InTeI [P2₁/c, monoclinic] by r2SCAN+rVV10 → volume 39.0 Å³/atom [experiment: volume 38.96 Å³/atom (diffraction)]
copper(II) selenide [P6̄m2, hexagonal] by DFT-r2SCAN → volume 19.9 Å³/atom [experiment: CuSe (P63/mmc): volume 19.31 Å³/atom (diffraction)]
Er₂Cu₄P₅ [I4/mmm, tetragonal] by DFT-r2SCAN → volume 15.7 Å³/atom
Lu2Be2SiO7 [P-421m] by DFT-r2SCAN → volume 10.2 Å³/atom
GdMg₃ [Fm3̄m, cubic] by DFT-r2SCAN → volume 24.7 Å³/atom [experiment: volume 24.41 Å³/atom (diffraction)]
cubic double perovskite Sr₂GaSbO₆ by DFT-r2SCAN → volume 12.3 Å³/atom
BaSi [Pnma] by DFT-PBE → volume 31.2 Å³/atom [experiment: BaSi (Cmcm): volume 30.97 Å³/atom (diffraction)]
Tl2SiSe3 [P-1] by r2SCAN+rVV10 → volume 28.5 Å³/atom
Tb₂W₂Si₂C [C2/m, monoclinic] by DFT-PBEsol → volume 17.3 Å³/atom
TlCuIn₂Se₄ [R3m, rhombohedral] by DFT-r2SCAN → volume 25.1 Å³/atom
SrCu [P6₃/mmc, hexagonal] by DFT-PBE → volume 31.6 Å³/atom
Tl₂MgS₂ [Ibam, orthorhombic] by r2SCAN+rVV10 → volume 26.7 Å³/atom